Calculated properties

Formula, Symmetry, Case, Method, Volume [Å³/atom], experiment
Cd₅PbS₆, R3, -, r2SCAN, 26.7, -
AsS₂, P2₁, -, rVV10, 23.1, -
BiBeLi, P6₃mc, -, r2SCAN, 18.4, -
ordered GaSb₀.₇₅P₀.₂₅, P4̄3m, -, PET-MAD-S 1.6 (machine-learned potential), 26.5, -
Al₃CuY₂, P3m1, -, PBEsol, 20.0, -
Pt2Si, I4/mmm, -, rMS-RPBEl, 15.3, volume = 15.49 Å³/atom (diffraction)
silver indium telluride, I4̄2m, -, PBEsol, 32.9, AgInTe2 (I-42d): volume = 33.02 Å³/atom (diffraction)
MgBaPH, P6₃mc, -1% biaxial strain parallel to (0001), PBEsol+D3(BJ)+SOC, 21.3, -
GeSi₂, Imma, under uniaxial strain of -1% in the [010] direction, revTPSS, 20.9, -
KCs₂OCl, P4/mmm, -, PBEsol, 33.6, -
TiNbVW, F-43m, at 1.5 GPa, LDA, 14.9, -
titanium diselenide, P6₃mc, -, LDA, 20.2, TiSe2 (P-3m1): volume = 21.80 Å³/atom (diffraction)
Cu₄Si, I4̄2m, -, PBEsol, 12.9, -
Cu₂HgSiS₂Se₂, Fmm2, -, HSE06, 21.1, -
Sn₂Ru, I4/mcm, -1% biaxial strain parallel to (110), optB88-vdW, 20.7, unstrained Sn2Ru (I4/mcm): volume = 19.37 Å³/atom (diffraction)
AgTa₂, I4/mmm, -, PBEsol, 17.3, -
Hf₂Na₂O₅, C2/m, -, SOGGA, 16.2, -
Cd4ZnS2Te3, R3m, -, r2SCAN+rVV10, 29.3, -
Al₂SbBi, P4̄m2, -, MACE-MPA-0 (machine-learned potential), 31.4, -
stishovite (SiO2), P42/mnm, -2% uniaxial strain along [100], non-SCC DFTB (tight binding), 7.4, unstrained SiO2 (P42/mnm): volume = 7.75 Å³/atom (diffraction)
Nb3SnS7Se, P3m1, -, BEEF-vdW, 22.4, -
CuK₂I, Cmcm, -, B3LYP, 43.7, -
ZrYO₂, P4/mmm, -, PBEsol, 12.5, -
GaAgBr₄, C2, -, r2SCAN+D4, 31.8, -
ordered Zn₀.₅Cd₀.₅N₆, P1, -, PBEsol, 15.2, -
CuNiRu₂, R3̄m, -, PET-OMat-S (machine-learned potential), 12.8, -
CAsO₃, R3̄m, -, rVV10, 11.8, -
VSnTa₂S₈, Pmm2, -, r2SCAN+D3(BJ), 20.2, -
Mg2YSi2, P4/mmm, -1.6% biaxial strain in the (001) plane, WC, 19.3, -
ordered PbS₀.₅Se₀.₂₅Te₀.₂₅, I4̄2m, -, MACE-MPA-0 (machine-learned potential), 40.2, -
Zr3S2Se4, P3m1, -, r2SCAN+D3(BJ), 24.6, -
alpha-Pd₃Nb, -, -0.5% biaxial strain parallel to (110), r2SCAN+SOC, 15.2, unstrained Pd3Nb (I4/mmm): volume = 15.01 Å³/atom (diffraction)